PBE run on delta′-NbN (space group P6₃/mmc, hexagonal) finished: V/N = 10.7 Å^3/atom; vs experiment: volume 10.55 Å³/atom (diffraction)
PBEsol run on ZrCo₂Si₂ (space group I4/mmm, tetragonal), -1% biaxial strain in the (001) plane finished: V/N = 13.0 Å^3/atom